Computed values

1. tetragonal ordered Mg0.25Zn0.75O (space group P-4m2), +4.5% [110] uniaxial strain, lateral dimensions fixed: GGA-PBEsol (remark: without LO-TO splitting) top zone-centre optical mode 555 1/cm
2. trigonal HfPtS4 (space group P3m1): rev-vdW-DF2 volume per atom 20.9 Å³/atom
3. monoclinic ordered W0.5Mo1.5N (space group C2/m): PET-OMat-S (machine-learned potential) heat of formation -0.24 eV per atom
4. wurtzite AlSb (space group P63mc): GGA-PBEsol vt (polycrystal) 2.578 km/s, θD^el 277.3 K; vs lab value: AlSb (F-43m): transverse speed of sound = 2.84 km/s, Debye temperature = 292 K
5. CoB (space group Pnma), -1.2% uniaxial strain along [010]: GGA-PBE volume per atom 7.7 Å³/atom; vs lab value: unstrained CoB (Pnma): volume = 7.86 Å³/atom (diffraction)
6. trigonal Al3NPAs (space group P3m1), uniaxially strained by -1.2% along [0001]: GGA-PBEsol unit-cell edge length a 3.665 Å, lattice parameter c 8.984 Å, crystallographic density Dx 3.191 g/cm^3, average Poisson strain 0.313 %
7. cubic Laves phase LaAl2 (space group Fd-3m), at p = 4.5 GPa: revPBE electronic DOS in a window of about ±0.2 eV centered on the Fermi energy 0.584 states/eV per atom
8. SnSi3 (space group P3m1), -0.8% biaxial strain in the (0001) plane: r²SCAN energy difference ΔE with respect to the unstrained lattice 1.763 meV/atom, half-trace of the in-plane stress tensor (compression negative) -1.517 GPa